[r2SCAN] TlAgTe (space group Pnma, no. 62), biaxial ε_∥ = +0.8%, (001) plane: lowest optical phonon frequency at Γ (imaginary shown as negative) = 20.28 cm⁻¹
[rev-vdW-DF2] TiAg (space group P4/mmm): N(E) within ~0.2 eV of E_F = 1.279 states/eV per atom, mean magnitude of the group velocity on the Fermi surface = 3.582 10⁵ m/s
[LDA] BeCd₂MgSe₄ (space group Pm, no. 6) (remark: doubtful: it includes the strain energy of another functional's geometry): formation energy = -0.71 eV/atom
[r2SCAN] MoSbAs (space group C2/m, no. 12): formation energy = -0.02 eV/atom
[HSE06] Al₄Cu₂Pt (space group Cmmm, no. 65): calculated bandgap energy = 0.00 eV
[HISS] PdNiRh₄La₂B₂ (space group I4/mmm, no. 139), +3% uniaxial deformation along [001]: N(E) within ~0.2 eV of E_F = 0.134 states/eV per atom, strain energy = 9.100 meV atom⁻¹, tension-positive uniaxial stress = 6.251 GPa
[r2SCAN] V₂HfO₇ (space group Pa-3, no. 205): cell volume per atom = 17.5 Å^3/atom; vs experimental value: volume = 16.77 Å³/atom (diffraction)
[HLE17] RbSbTe₂ (space group R-3m, no. 166) (remark: doubtful): m_h* (harmonic average over directions) = 1.257 m_0
[PBEsol] AlCo₂Si₂ (space group P-3m1, no. 164): formation energy = -0.62 eV/atom
[HSE03] ZnLaPO (space group R-3m, no. 166): cell volume per atom = 18.5 Å^3/atom
[PBEsol] Al4CuIr (space group I422): cell volume per atom = 15.0 Å^3/atom
[PBEsol] Pb2Ge3Si3 (space group Amm2): incompressibility = 58 GPa
[PBEsol+D3(BJ)] ordered Mg₀.₅Zn₀.₅O (space group P4/mmm, no. 123), -0.5% uniaxial deformation along [110]: cell volume per atom = 9.3 Å^3/atom
[PBEsol] K₃FrCl₄ (space group Cmmm, no. 65): cell volume per atom = 33.9 Å^3/atom
[PET-OMAD-S (machine-learned potential)] AgAlSiSe4 (space group I-4): Hill shear modulus = 20.06 GPa, VRH-averaged elastic modulus E = 50.94 GPa, elastic constant C11 = 52.37 GPa, elastic constant C12 = 23.81 GPa, elastic constant C13 = 30.99 GPa, elastic constant C33 = 58.11 GPa
[HISS] Al₂SeSCl₂ (space group P-1, no. 2) (remark: doubtful: it includes the strain energy of another functional's geometry): AlSCl–AlSeCl mixing energy (C2/m endmembers as reference) = 0.398 meV atom⁻¹
[PBEsol] ordered In₀.₄Ga₀.₆As₀.₄Sb₀.₆ (space group R3m, no. 160), biaxial ε_∥ = -1%, (10-10) plane: lowest optical phonon frequency at Γ (imaginary shown as negative) = 27.20 cm⁻¹
[HISS] WTa₂O₈ (space group Cm, no. 8) (remark: without LO-TO splitting): maximum zone-center phonon frequency (no LO-TO splitting) = 1042 cm⁻¹
[HSE06] ordered ScAgAl₀.₇₅In₀.₂₅ (space group Imm2, no. 44): formation energy = -0.40 eV/atom
[PBEsol] TiP-type ZrAs, initial space group P63/mmc: cell volume per atom = 19.9 Å^3/atom; vs experimental value: volume = 20.16 Å³/atom (diffraction)
[PBEsol] MgRbCl₃ (space group Pm-3m, no. 221), biaxial ε_∥ = +1%, (110) plane: strain energy = 0.888 meV atom⁻¹, direction-averaged in-plane stress σ_ip (positive for tension) = 0.668 GPa
[r2SCAN] SnHgAgCuSe₄ (space group I-4, no. 82): cell volume per atom = 26.3 Å^3/atom
[PBEsol] Ag₂Sr₂AsPO₈ (space group Amm2, no. 38): static ε_r = 10.5
[GAM] HfSiO4 (space group P63mc): cell volume per atom = 22.9 Å^3/atom; vs experimental value: HfSiO4 (I41/amd): volume = 10.73 Å³/atom (diffraction)
[HSE06] rock-salt AgCl (space group Fm-3m), +1.6% uniaxial strain along [111], other dimensions held (remark: doubtful: the pseudopotential, basis or grid may have caused an error): calculated bandgap energy = 1.76 eV; vs experimental value: unstrained AgCl (Fm-3m): band gap = 3.25 eV (4.2 K, optical absorption)
[r2SCAN+D3(BJ)] 3R-NbS₂ (space group R3m, no. 160), strained +2.25% in shear between [11-20] and [1-100] (remark: without LO-TO splitting): maximum zone-center phonon frequency (no LO-TO splitting) = 392 cm⁻¹; vs experimental value: unstrained NbS2 (3-layer polytype, R3m): highest zone-centre phonon = 450 cm⁻¹ (Raman spectroscopy)
[HSE12] HfAuAl (space group P63/mmc), on the lattice of NbAuAl: N(E) within ~0.2 eV of E_F = 0.511 states/eV per atom
[r2SCAN] PdTi₅ (space group Cmmm, no. 65): cell volume per atom = 16.5 Å^3/atom
[optB88-vdW] InIrMn₂ (space group F-43m, no. 216) (remark: not the ground state): N(E) within ~0.2 eV of E_F = 0.926 states/eV per atom, mean magnitude of the group velocity on the Fermi surface = 2.408 10⁵ m/s, spin polarisation of the electronic states near the Fermi level = -48.91 %, largest local magnetic moment (spin contribution) = 3.642 Bohr magnetons
[PBEsol] TiIrGe (space group F-43m): lowest optical phonon frequency at Γ (imaginary shown as negative) = 162.4 cm⁻¹
[HSE06] ordered Sc₀.₆In₀.₄N (space group I4/mmm, no. 139): calculated bandgap energy = 1.47 eV
[LDA] HgAlSI (space group P3m1): incompressibility = 28 GPa